Simulation summary

Nb₃Ru₄Cu (space group I4/mmm) was studied in HSE06 (remark: without LO-TO splitting), where its top optical phonon equals 288 cm-1.

Mg3VRh4 (space group P4/mmm) was studied in PBEsol (remark: without LO-TO splitting), where its top optical phonon equals 363 cm-1.

FeRh (space group Pmma) was studied in PBEsol (remark: not the ground state; without LO-TO splitting), where its top optical phonon equals 247 cm-1.

Within SevenNet-l3i5 (machine-learned potential), Ag2SiSe3 (space group Imm2) (remark: without LO-TO splitting) is found to have a top optical phonon of 439 cm-1.

HfTaGaC (space group P-3m1) ((11-20)-plane biaxial strain: -0.5%) was studied in PET-MAD-S 1.6 (machine-learned potential) (remark: without LO-TO splitting), where its top optical phonon equals 606 cm-1.

Within r2SCAN, Sc2AgGa3 (space group P3m1) (on the lattice of Sc2CuGa3) (remark: without LO-TO splitting) is found to have a top optical phonon of 267 cm-1.

Within r2SCAN, Sr₂Ca₂Bi₂S (space group I4/mmm) (-4.5% [001] uniaxial strain) (remark: without LO-TO splitting) is found to have a top optical phonon of 379 cm-1.

Within WC, RbBrF₆ (space group R-3m) (remark: without LO-TO splitting) is found to have a top optical phonon of 536 cm-1. Experimentally, RbBrF6 (R-3) has a highest zone-centre phonon of 564 cm⁻¹ (powder, Raman spectroscopy at room temperature).